Formula  Space group  Functional  Volume per atom [Å³ per atom]  experiment
Tm2V2O7  P21  r2SCAN+U  11.1  -
Ti3(CN2)N3  Pmmm  DFT-r2SCAN  11.5  -
Ca5Ge2HI  I4/mcm  DFT-r2SCAN  27.3  -
Ba6MgPd2W3O18  I4/mmm  DFT-r2SCAN  14.0  -
SrNd2Ga2O7  P21/c  DFT-r2SCAN  15.5  -
NbB  I41/amd  DFT-r2SCAN  11.4  NbB (Cmcm): volume 11.39 Å³/atom (diffraction)
ZnGa2SiN4  Pmn21  DFT-r2SCAN  10.8  -
ThPd5Cd2  Pbam  DFT-r2SCAN  18.2  -
Ag2Al2Sn3GeS8  P21  r2SCAN+rVV10  22.8  -
Sr2PdO3  Imm2  r2SCAN+rVV10  14.9  Sr2PdO3 (Immm): volume 15.10 Å³/atom (diffraction)
Ni5Pt4  C2/m  DFT-r2SCAN  13.1  -
Li4Ta3Mo4Re3N16  Amm2  DFT-PBEsol  9.8  -
Ba6Hf4O13  P4/mmm  DFT-r2SCAN  16.5  -
Co5Pd10B  I4  DFT-r2SCAN  13.6  -
BaSrHfSnO6  F-43m  DFT-r2SCAN  14.0  -
Cs3K2In(CN2)3  P1  r2SCAN+rVV10  22.4  -
Au6PbSn  P4/nmm  DFT-PBEsol  19.7  -
IrPt6Ge  Fm-3m  DFT-r2SCAN  15.1  -
Rb2PtP2  Cmcm  r2SCAN+rVV10  28.1  -
RuPdBe2  Pmma  DFT-PBEsol  10.7  -
Ti4WC4N  P63/mmc  DFT-r2SCAN  10.0  -
TiRu2Ga2  I4/mmm  DFT-r2SCAN  14.1  -
Rb3Lu2Sc7Te12  C2/m  r2SCAN+rVV10  30.0  -
MgV2F12  P31c  r2SCAN+U+rVV10  12.0  -
CsKSn2O3  R-3m  DFT-r2SCAN  24.5  -
KIn(O2)F2  P42/mmc  DFT-r2SCAN  13.3  -
Rb3La2AuS4  P21/c  r2SCANh  32.4  -
BaZr4NbRu2Bi  P4/nmm  DFT-r2SCAN  23.8  -
AgZnMn4Se8  F-43m  DFT-r2SCAN  21.9  -
NbSbS4  Cmm2  r2SCAN+rVV10  25.9  -
YMoN2  Pnma  DFT-r2SCAN  12.0  -
Li31Cu(CN2)16  I-42m  DFT-r2SCAN  11.7  -